At the r2SCAN level, a neutral Ge vacancy defect (Vac_Ge) (site 1 of 2) in YGe₂InTe₅ (P3m1, #156) (cell size N_atoms = 36) shows a calculated widest band gap in the vicinity of the Fermi level of 0.384 eV and a calculated energy gap between occupied and unoccupied states of 0.000 eV.
According to HSE06, Co incorporated on the Al sublattice (Co_Al) in tetragonal γ-lithium aluminate (site fraction 1/8) (remark: doubtful) has a calculated widest band gap in the vicinity of the Fermi level of 3.602 eV.
Measurements on undoped K2As2SnS6 (P-3) find a band gap of 1.89 eV (powder, diffuse reflectance). At the PBE level, Cl substituting for S in K2As2SnS6 (P-3) (16.7% Cl) shows a calculated widest band gap in the vicinity of the Fermi level of 0.849 eV and a calculated energy gap between occupied and unoccupied states of 0.000 eV.
According to HSEsol, neutral Cu in an interstitial position (Cuᵢ) in SnSi₇ (Cmm2, #35) (cell size N_atoms = 24) has a calculated widest band gap in the vicinity of the Fermi level of 0.295 eV and a calculated energy gap between occupied and unoccupied states of 0.000 eV.
According to PBE+D3, C incorporated on the N sublattice (C_N) (site 3 of 4) in alpha-germanium nitride (site fraction 1/16) (remark: doubtful) has a calculated widest band gap in the vicinity of the Fermi level of 1.297 eV.
At the HSE06@PBE level, GaAlN₂ (Cm, #8) shows a calculated widest band gap in the vicinity of the Fermi level of 4.106 eV and a calculated energy gap between occupied and unoccupied states of 4.106 eV.
Experiment gives Si0.5Ge0.5 (alloy, amorphous) an optical gap of 1.43 eV (film, hydrogenated a-Si,Ge:H, about 50 at.% Ge, magnetron sputtered, Tauc plot). According to r2SCAN, P incorporated on the Ge sublattice (P_Ge) (site 1 of 3) in SiGe (P3m1, #156) (site fraction 1/12) has a calculated widest band gap in the vicinity of the Fermi level of 0.419 eV and a calculated energy gap between occupied and unoccupied states of 0.000 eV.
According to HSE06, Al₃InSb₄ (P-43m, #215) has a calculated widest band gap in the vicinity of the Fermi level of 1.579 eV and a calculated energy gap between occupied and unoccupied states of 1.579 eV.
Measurements on SiC (R3m) find a band gap of 2.73 eV (24R, indirect, exciton energy gap (exciton binding energy not added), low temperature, optical absorption and luminescence). According to PBE+D3, 24R-SiC (R3m) has a calculated widest band gap in the vicinity of the Fermi level of 1.721 eV and a calculated energy gap between occupied and unoccupied states of 1.721 eV.
As measured, Mg0.5Zn0.5O (alloy) has a band gap of 4.5 eV (film). According to PBEsol, a neutral O vacancy defect (Vac_O) (site 5 of 8) in MgZnO₂ (Cm, #8) (cell size N_atoms = 32) has a calculated widest band gap in the vicinity of the Fermi level of 1.452 eV and a calculated energy gap between occupied and unoccupied states of 1.452 eV.
According to WC, a neutral P vacancy defect (Vac_P) in Al₄PAsSb₂ (P1, #1) (cell size N_atoms = 32) (remark: doubtful) has a calculated widest band gap in the vicinity of the Fermi level of 0.235 eV.
According to HSE06, In2Ga2P3As (R3m) has a calculated widest band gap in the vicinity of the Fermi level of 1.065 eV and a calculated energy gap between occupied and unoccupied states of 1.065 eV.